Crystal	Symmetry	System	Theory	Remark	Result	lab value
CaCd₃	Pm3̄m	(111) surface, film thickness 7.9 Å	PBEsol	-	density of states N(E) averaged over approximately EF ± 0.2 eV 0.540 states/eV per atom	-
BiVC₂	P3m1	-	PET-OMat-S (machine-learned potential)	doubtful: it includes the strain energy of another functional's geometry	ΔEf 0.82 eV/atom	-
Ta2VN3	P-62m	-	PBE	-	calculated VBM–CBM gap 0.00 eV	-
Na₂BrF	P4/mmm	(110) surface, film thickness 8.4 Å	rSCAN	-	EA 1.77 eV	-
ZrGa₂	Cmmm	(010) surface, film thickness 13.0 Å	PBE	-	density of states N(E) averaged over approximately EF ± 0.2 eV 0.350 states/eV per atom	-
ilmenite-type MgTiO₃	-	(0001) surface, film thickness 9.2 Å	PBEsol	-	ionization energy 5.97 eV	-
Ni₃Fe	-	(111)-oriented film, about 8 Å thick, with cobalt in place of the outermost nickel	PBEsol	-	total magnetic moment per atom 1.59 μ_B/atom	-
Heusler LuCu₂In	-	(110) surface, film thickness 4.6 Å	PBE+D3(BJ)	-	E_vac − EF 3.63 eV	-
In₃AlB₂N₆	P31m	-	PBE	-	theoretical density 5.762 g/cc; mean distance to the closest neighbouring atom 1.771 Å; cell length a 5.470 Å; c 5.305 Å; mean separation ⟨d⟩ between aluminum and its 4 closest neighbors 2.028 Å; mean separation ⟨d⟩ between boron and its 4 closest neighbors 1.731 Å	-
rhombohedral GeTe	-	(112̄0) surface, film thickness 4.2 Å	PW91	-	EA 4.06 eV	GeTe (R3m): electron affinity 4.2 eV (2e+20 carriers per cm³, from Al-Al2O3-GeTe junction, tunnelling)
PaSb₂	P4/nmm	(100) surface, film thickness 8.6 Å	MACE-MPA-0 (machine-learned potential)	-	surface energy per unit area 0.95 J/m²	-
LiInO₂	P4/nmm	neutral missing In atom, biaxially strained by +1.5% in the (001) plane (ordered-cell indices), supercell of 32 atoms	PBE+D3(BJ)	doubtful	calculated maximum bandgap in the neighbourhood of the Fermi energy 1.186 eV	LiInO2 (I41/amd): optical gap 4.0 eV (from a Tauc plot, at an unstated temperature, by diffuse reflectance, on a powder)